{"formula": "In2NP", "sg": "P3m1, no. 156", "case": "pressurized to 0.5 GPa", "xc": "r²SCAN", "remark": "without LO-TO splitting", "highest-frequency Γ mode without LO–TO splitting [cm-1]": 543}
{"formula": "CsAgS", "sg": "P63/mmc", "xc": "GGA-PBEsol", "remark": "without LO-TO splitting", "highest-frequency Γ mode without LO–TO splitting [cm-1]": 205}
{"formula": "Mg4LaY", "sg": "F-43m, no. 216", "xc": "GGA-PBEsol", "remark": "without LO-TO splitting", "highest-frequency Γ mode without LO–TO splitting [cm-1]": 323}
{"formula": "delafossite AgInO2", "sg": "R-3m", "case": "+1.2% uniaxial strain along [1-100]", "experiment": "unstrained AgInO2 (3-layer polytype, R-3m): highest zone-centre phonon = 614 cm⁻¹ (powder, Raman)", "xc": "r²SCAN", "remark": "without LO-TO splitting", "highest-frequency Γ mode without LO–TO splitting [cm-1]": 609}
{"formula": "ordered SnSe0.75Te0.25", "sg": "R-3m, no. 166", "xc": "GAM", "remark": "without LO-TO splitting", "highest-frequency Γ mode without LO–TO splitting [cm-1]": 133}
{"formula": "CdZn2In2O6", "sg": "R3m, no. 160", "xc": "HSE", "remark": "without LO-TO splitting", "highest-frequency Γ mode without LO–TO splitting [cm-1]": 672}
{"formula": "Ag2HgGeSSe3", "sg": "Cm", "case": "+0.5% biaxial strain in the (001) plane", "xc": "GGA-PBEsol", "remark": "without LO-TO splitting", "highest-frequency Γ mode without LO–TO splitting [cm-1]": 338}
{"formula": "gamma-TiCu", "sg": "P4/nmm, no. 129", "xc": "DFT-LDA", "remark": "without LO-TO splitting", "highest-frequency Γ mode without LO–TO splitting [cm-1]": 320}
{"formula": "KVF2Cl2", "sg": "P4/mmm, no. 123", "xc": "r²SCAN", "remark": "without LO-TO splitting", "highest-frequency Γ mode without LO–TO splitting [cm-1]": 480}
{"formula": "K2SCl4", "sg": "I4/mmm, no. 139", "xc": "WC", "remark": "without LO-TO splitting", "highest-frequency Γ mode without LO–TO splitting [cm-1]": 267}
{"formula": "SrRhGa", "sg": "P4/nmm, no. 129", "xc": "MACE-MPA-0 (machine-learned potential)", "remark": "without LO-TO splitting", "highest-frequency Γ mode without LO–TO splitting [cm-1]": 209}
{"formula": "Mg2Ge2P3Sb", "sg": "C2, no. 5", "xc": "GGA-PBEsol", "remark": "without LO-TO splitting", "highest-frequency Γ mode without LO–TO splitting [cm-1]": 370}
{"formula": "Cd2Mg3ZnS6", "sg": "P1, no. 1", "xc": "GGA-PBEsol", "remark": "without LO-TO splitting", "highest-frequency Γ mode without LO–TO splitting [cm-1]": 357}
{"formula": "SnS", "sg": "I41md, no. 109", "xc": "GGA-PBEsol", "remark": "without LO-TO splitting", "highest-frequency Γ mode without LO–TO splitting [cm-1]": 186}
{"formula": "CoFePt2", "sg": "I-4m2, no. 119", "xc": "PET-OMat-S (machine-learned potential)", "remark": "not the ground state; without LO-TO splitting", "highest-frequency Γ mode without LO–TO splitting [cm-1]": 189}
{"formula": "Hf2MoN3", "sg": "Immm, no. 71", "xc": "PET-OMat-S (machine-learned potential)", "remark": "without LO-TO splitting", "highest-frequency Γ mode without LO–TO splitting [cm-1]": 523}
{"formula": "MoPt3", "sg": "I4/mmm, no. 139", "xc": "GGA-PBEsol", "remark": "without LO-TO splitting", "highest-frequency Γ mode without LO–TO splitting [cm-1]": 185}
{"formula": "Pb3CdSe2Te2", "sg": "R3m, no. 160", "xc": "GGA-PBEsol", "remark": "without LO-TO splitting", "highest-frequency Γ mode without LO–TO splitting [cm-1]": 140}
{"formula": "CdLaYAl", "sg": "F-43m", "xc": "PET-MAD-S 1.6 (machine-learned potential)", "remark": "without LO-TO splitting", "highest-frequency Γ mode without LO–TO splitting [cm-1]": 188}
{"formula": "CsZn2", "sg": "Imma", "case": "on the lattice of CsHg2", "xc": "GGA-PBEsol", "remark": "without LO-TO splitting", "highest-frequency Γ mode without LO–TO splitting [cm-1]": 127}
{"formula": "SrHfF6", "sg": "R-3m, no. 166", "xc": "r²SCAN", "remark": "without LO-TO splitting", "highest-frequency Γ mode without LO–TO splitting [cm-1]": 622}
{"formula": "dhcp Pd", "case": "+1.6% uniaxial strain parallel to [11-20]", "xc": "GFN1-xTB (tight binding)", "remark": "without LO-TO splitting", "highest-frequency Γ mode without LO–TO splitting [cm-1]": 190}
{"formula": "Co2FeAl", "sg": "Fm-3m", "case": "-1.2% uniaxial strain along [001]", "xc": "SevenNet-l3i5 (machine-learned potential)", "remark": "without LO-TO splitting", "highest-frequency Γ mode without LO–TO splitting [cm-1]": 279}
{"formula": "ordered W0.5Mo0.5Pt", "sg": "Cmmm, no. 65", "xc": "PET-OMAD-S (machine-learned potential)", "remark": "without LO-TO splitting", "highest-frequency Γ mode without LO–TO splitting [cm-1]": 191}
{"formula": "CoAl", "sg": "P213, no. 198", "xc": "HSE", "remark": "without LO-TO splitting", "highest-frequency Γ mode without LO–TO splitting [cm-1]": 430}
{"formula": "NaAlS2", "sg": "I-4m2, no. 119", "xc": "GGA-PBEsol", "remark": "without LO-TO splitting", "highest-frequency Γ mode without LO–TO splitting [cm-1]": 507}
{"formula": "CdHgSTe", "sg": "Cm, no. 8", "case": "under +3.6% shear between [010] and [001]", "xc": "r²SCAN", "remark": "without LO-TO splitting", "highest-frequency Γ mode without LO–TO splitting [cm-1]": 272}
{"formula": "VMo", "sg": "Pm-3m, no. 221", "xc": "GGA-PBEsol", "remark": "without LO-TO splitting", "highest-frequency Γ mode without LO–TO splitting [cm-1]": 301}
{"formula": "ordered PbS0.8Te0.2", "sg": "R-3m, no. 166", "case": "+2% equibiaxial strain in (11-20), other strain components zero", "xc": "GGA-PBEsol", "remark": "without LO-TO splitting", "highest-frequency Γ mode without LO–TO splitting [cm-1]": 217}
{"formula": "BaGaAs", "sg": "P3m1, no. 156", "xc": "DFT-LDA", "remark": "without LO-TO splitting", "highest-frequency Γ mode without LO–TO splitting [cm-1]": 181}
{"formula": "BaMg2As2O8", "sg": "R-3, no. 148", "case": "pressurized to 3 GPa", "xc": "r²SCAN+D4", "remark": "without LO-TO splitting", "highest-frequency Γ mode without LO–TO splitting [cm-1]": 922}
{"formula": "KNa4CuO2Se", "sg": "P4/mmm", "xc": "MACE-MPA-0 (machine-learned potential)", "remark": "without LO-TO splitting", "highest-frequency Γ mode without LO–TO splitting [cm-1]": 626}